| Compound | Symmetry | Functional | E$_{form}$ [eV per atom] | lab value |
|---|---|---|---|---|
| Ni8MnO9 | P-31m | r2SCAN+U | -1.31 | - |
| LiNbO3-type nickel titanate | - | r2SCAN+U | -2.47 | NiTiO3 (R-3): formation enthalpy = -1202 kJ/mol, or -2.492 eV/atom (298 K, Kubaschewski's thermochemical tables) |
| Al$_{2}$In$_{2}$PtPd$_{7}$ | No. 6 | r2SCAN meta-GGA | -0.68 | - |
| lanthanum oxynitrate | No. 38 | r2SCAN meta-GGA | -1.78 | - |
| Ni2Cu4Sn5 | C2/c | r2SCAN meta-GGA | -0.07 | - |
| Mg$_{2}$YGd$_{2}$Si$_{3}$O$_{11}$N | No. 82 | r2SCAN meta-GGA | -3.21 | - |
| Sc$_{10}$C$_{5}$Sb$_{4}$HF | No. 156 | r2SCAN meta-GGA | -0.85 | - |
| Nb$_{6}$Ba$_{4}$O$_{13}$ | No. 107 | r2SCAN meta-GGA | -2.88 | - |
| AlZn$_{2}$Ni$_{4}$Ge | No. 47 | r2SCAN meta-GGA | -0.33 | - |
| Hg$_{3}$Ti | No. 63 | r2SCAN meta-GGA | 0.05 | - |
| Ta$_{11}$Ni$_{5}$O$_{32}$ | No. 65 | r2SCAN meta-GGA | -2.71 | - |
| Na3CdSbO5 | P-1 | r2SCAN meta-GGA | -1.74 | - |
| PaCsO$_{3}$ | No. 194 | r2SCAN meta-GGA | -3.28 | - |
| Li$_{2}$Rb$_{2}$SeS | No. 99 | r2SCAN+rVV10 | -1.40 | - |
| CuTcAsO7 | P-1 | r2SCAN+U+rVV10 | -1.32 | - |
| ZrHf$_{2}$Se$_{6}$ | No. 162 | r2SCAN+D4 | -1.56 | - |